{"formula": "CsHO", "sg": "Cmc21", "case": "(001) in-plane biaxial strain of +1.5%", "xc": "DFT-r2SCAN", "remark": "without LO-TO splitting", "highest phonon wavenumber at q = 0 (without LO–TO splitting) [cm⁻¹]": 3634}
{"formula": "AgCr2BiCl8", "sg": "I422", "xc": "DFT-HSE06", "remark": "not the ground state", "average volume per atom [Å³/atom]": 24}
{"formula": "WC-type niobium nitride", "case": "[11-20]–[1-100] shear strain: +1.5%", "xc": "DFT-r2SCAN", "D(E) averaged from about 0.2 eV below to about 0.2 eV above EF [states/eV per atom]": 0.086, "E(ε) − E(0) [meV atom⁻¹]": 1.440, "shear stress [GPa]": 2.893}
{"formula": "TlAlPAs", "sg": "R3m", "xc": "DFT-HSE06", "formation energy per atom [eV/atom]": -0.2}
{"formula": "intermetallic YNi2In4", "sg": "I4/mmm", "xc": "DFT-r2SCAN", "phonon-limited resistivity along the c axis at 300 K [μΩ·cm]": 78.67, "dimensionless electron–phonon coupling λel-ph": 0.665, "electron mean free path (EMFP) at 300 K [nm]": 2.919}
{"formula": "In4N3As", "sg": "P3m1", "xc": "HISS", "average volume per atom [Å³/atom]": 18}
{"formula": "Heusler Co2MnGa", "sg": "Fm-3m", "case": "+4.5% strain along the [111] axis, no transverse cell relaxation", "xc": "DFT-PBEsol", "D(E) averaged from about 0.2 eV below to about 0.2 eV above EF [states/eV per atom]": 0.620, "avg. Fermi velocity vF [10⁵ m/s]": 1.868, "degree of spin polarisation around EF [%]": 66.80, "largest local magnetic moment (spin contribution) [μ_B]": 2.720, "E(ε) − E(0) [meV atom⁻¹]": 26.69, "longitudinal stress in uniaxial tension (+) or compression (−) [GPa]": 15.74, "measured": "unstrained Co2MnGa (L21, Fm-3m): ordered moment = 3 μB (for Mn)"}
{"formula": "pyroxene-type BiGaO3", "case": "(010) in-plane biaxial strain of +0.75%", "xc": "DFT-PBEsol", "E(ε) − E(0) [meV atom⁻¹]": 0.562, "avg. in-plane stress (+ = tension) [GPa]": 0.857}
{"formula": "KC2O2", "sg": "C2/m", "case": "using the RbC2O2 cell parameters", "xc": "DFT-PBEsol", "low-frequency dielectric constant": 8}
{"formula": "copper dialuminide", "sg": "P21/m", "xc": "DFT (LDA)", "average volume per atom [Å³/atom]": 14, "measured": "CuAl2 (I4/mcm): volume = 14.96 Å³/atom (diffraction)"}
{"formula": "scandium silver selenide ScAgSe2", "sg": "P-3m1", "xc": "DFT (LDA)", "average volume per atom [Å³/atom]": 20}
{"formula": "MgZn3Se2Te2", "sg": "P3m1", "xc": "DFT-PBEsol", "electron effective mass [m_0]": 0.10}
{"formula": "Sn2CGe", "sg": "P-4m2", "xc": "PET-OMat-S (machine-learned potential)", "remark": "without LO-TO splitting", "highest phonon wavenumber at q = 0 (without LO–TO splitting) [cm⁻¹]": 466}
{"formula": "intermetallic TaVPt2", "sg": "Fmmm", "xc": "PET-OMat-S (machine-learned potential)", "maximum zone-centre phonon frequency ω_max of the modelled cell [cm⁻¹]": 247.3}
{"formula": "CaAsN", "sg": "P21/m", "xc": "DFT-PBEsol", "remark": "without LO-TO splitting", "highest phonon wavenumber at q = 0 (without LO–TO splitting) [cm⁻¹]": 742}
{"formula": "Cd2Si2P3Bi", "sg": "C2", "xc": "DFT-PBEsol", "aggregate shear-wave velocity VS [km s⁻¹]": 2.432, "Debye temperature ΘD from the average sound velocity [K]": 283.0}
{"formula": "CsRb2InBr3Cl", "sg": "Pm", "case": "under biaxial strain of +1.6% in the (001) plane, other dimensions fixed", "xc": "SevenNet-l3i5 (machine-learned potential)", "E(ε) − E(0) [meV atom⁻¹]": 1.642, "avg. in-plane stress (+ = tension) [GPa]": 0.359}
{"formula": "titanium oxide Ti6O", "sg": "P-31m", "case": "(11-20) in-plane biaxial strain of -1%", "xc": "DFT-r2SCAN", "frequency of the lowest Γ-point optical mode (negative values denote imaginary frequencies) [cm⁻¹]": 155.5}
{"formula": "Y4Si3GeO14", "sg": "Pm", "xc": "DFT-r2SCAN", "remark": "without LO-TO splitting", "highest phonon wavenumber at q = 0 (without LO–TO splitting) [cm⁻¹]": 1029}
{"formula": "intermetallic Ba3Ca", "sg": "Fm-3m", "xc": "MACE-MPA-0 (machine-learned potential)", "formation energy per atom [eV/atom]": 0.0}
{"formula": "baddeleyite-type TiO2", "sg": "P21/c", "xc": "optB88-vdW", "calculated min. direct gap [eV]": 2.275, "measured": "TiO2 (anatase, I41/amd): smallest direct gap = 3.98 eV (experiment quoted from earlier work)"}
{"formula": "ZrAg5", "sg": "Cmmm", "case": "on the lattice of ZrPd5", "xc": "DFT-r2SCAN", "frequency of the lowest Γ-point optical mode (negative values denote imaginary frequencies) [cm⁻¹]": 129.6}
{"formula": "SrMg2As2O8", "sg": "R-3", "xc": "SevenNet-l3i5 (machine-learned potential)", "formation energy per atom [eV/atom]": -2.1}
{"formula": "In3Al2As4Sb", "sg": "Imm2", "xc": "DFT-PBEsol", "remark": "without LO-TO splitting", "highest phonon wavenumber at q = 0 (without LO–TO splitting) [cm⁻¹]": 342}
{"formula": "titanium hafnium aluminum carbide Ti3HfAl2C2", "sg": "P3m1", "xc": "DFT-PBEsol", "D(E) averaged from about 0.2 eV below to about 0.2 eV above EF [states/eV per atom]": 0.328, "GH [GPa]": 116.3, "VRH Young's modulus [GPa]": 274.6, "c11 [GPa]": 311.4, "c12 [GPa]": 64.43, "c13 [GPa]": 66.36}
{"formula": "La2Pb2S3OCl2", "sg": "Pm", "xc": "DFT (LDA)", "remark": "doubtful: it includes the strain energy of another functional's geometry", "formation energy per atom [eV/atom]": -1.8}
{"formula": "InGaAl2N4", "sg": "I-42m", "case": "+2.4% biaxial strain in the (001) plane, other dimensions held", "xc": "PBEsol+D3(BJ)", "calculated min. direct gap [eV]": 1.636}
{"formula": "intermetallic BaNi3", "sg": "R-3m", "case": "uniaxially strained by -2% along [0001]", "xc": "DFT-r2SCAN", "a-axis lattice constant [angstrom]": 4.091, "c-axis lattice parameter [angstrom]": 15.63, "D_calc [g/cm^3]": 6.892, "mean nearest-neighbor separation [angstrom]": 2.483, "minimum first-shell coordination distance d_min of Ba [angstrom]": 2.818, "longest Ba–X distance (X = first-shell neighbor) [angstrom]": 2.818}
{"formula": "potassium manganese telluride KMnTe2", "sg": "I-4m2", "xc": "PET-OMat-S (machine-learned potential)", "remark": "without LO-TO splitting", "highest phonon wavenumber at q = 0 (without LO–TO splitting) [cm⁻¹]": 206}
{"formula": "CuAu-ordered GaAlN2", "xc": "DFT-r2SCAN", "a-axis lattice constant [angstrom]": 3.140, "c-axis lattice parameter [angstrom]": 4.425, "D_calc [g/cm^3]": 4.745, "mean nearest-neighbor separation [angstrom]": 1.906, "minimum first-shell coordination distance d_min of Ga [angstrom]": 1.951, "longest Ga–X distance (X = first-shell neighbor) [angstrom]": 1.951}
{"formula": "intermetallic Hf2MoFe", "sg": "Fm-3m", "xc": "DFT-PBEsol", "Poisson's ratio (Hill)": 0.336, "polycrystalline longitudinal elastic wave velocity vl [km s⁻¹]": 4.515, "aggregate shear-wave velocity VS [km s⁻¹]": 2.244, "Debye temperature ΘD from the average sound velocity [K]": 295.7}
{"formula": "tantalum titanium silicide TaTi3Si4", "sg": "Pm", "xc": "optB88-vdW", "average volume per atom [Å³/atom]": 15}